| crystal | symmetry | case | functional | remark | result | experimental value |
|---|---|---|---|---|---|---|
| MnNiP2S6 | C2 | -2.4% biaxial strain in the (001) plane | DFT (LDA) | - | maximum local spin moment 3.807 Bohr magnetons; E(ε) − E(0) 11.78 meV per atom; average in-plane stress (tensile positive) -4.695 GPa | - |
| H<sub>4</sub>CoO<sub>2</sub>Cl<sub>2</sub> | Immm, #71 | - | DFT-r2SCAN | - | maximum local spin moment 2.523 Bohr magnetons | H4CoO2Cl2 (C2/m): ordered moment = 3.3 μB (for Co) |
| orthorhombic Ba2CaMnP3 | Cmce | - | DFT-PBE | - | maximum local spin moment 2.860 Bohr magnetons | - |
| rhombohedral Na3GdBr6 | R3 | - | DFT-PBE | - | maximum local spin moment 6.765 Bohr magnetons | - |
| LiMnO2 | P2/c | +4.5% shear strain between [001] and [010] | rSCAN | - | maximum local spin moment 3.608 Bohr magnetons | unstrained LiMnO2 (Pmmn): ordered moment = 3.69 μB (for Mn, 11 K, neutron powder diffraction) |
| RbFeZr<sub>2</sub>O<sub>6</sub> | Amm2, #38 | - | DFT-HSE06 | not the ground state | maximum local spin moment 3.796 Bohr magnetons | - |
| TaTi2MoCN3 | P3m1 | on the lattice of TaMoW2CN3 | HSE03 | - | maximum local spin moment 0.481 Bohr magnetons | - |
| MnBi2Te4 | R-3m | - | DFT (LDA) | - | maximum local spin moment 4.356 Bohr magnetons | ordered moment = 4.04 μB (for Mn, 10 K, neutron powder diffraction) |
| CsRb3V2F12 | P-4m2 | - | DFT-r2SCAN | - | maximum local spin moment 0.960 Bohr magnetons | - |
| FeC<sub>2</sub>N<sub>2</sub>S<sub>2</sub> | P-1, #2 | ε<sub>biax</sub> = +1.6% in the (001) plane | optB88-vdW | - | maximum local spin moment 1.859 Bohr magnetons | unstrained FeC2N2S2 (C2/m): ordered moment = 4.95 μB (for Fe, 10 K, neutron powder diffraction) |
| CuFePt<sub>2</sub>F<sub>12</sub> | P-1, #2 | - | DFT-PBE | - | maximum local spin moment 3.711 Bohr magnetons | - |
| RbMnBr3 | P63/mmc | spins alternating (0001) planes | LDA+U | - | maximum local spin moment 4.536 Bohr magnetons | RbMnBr3 (CsNiCl3 type, P63/mmc): ordered moment = 3.6 μB (for Mn, extrapolated to 0 K, neutron diffraction) |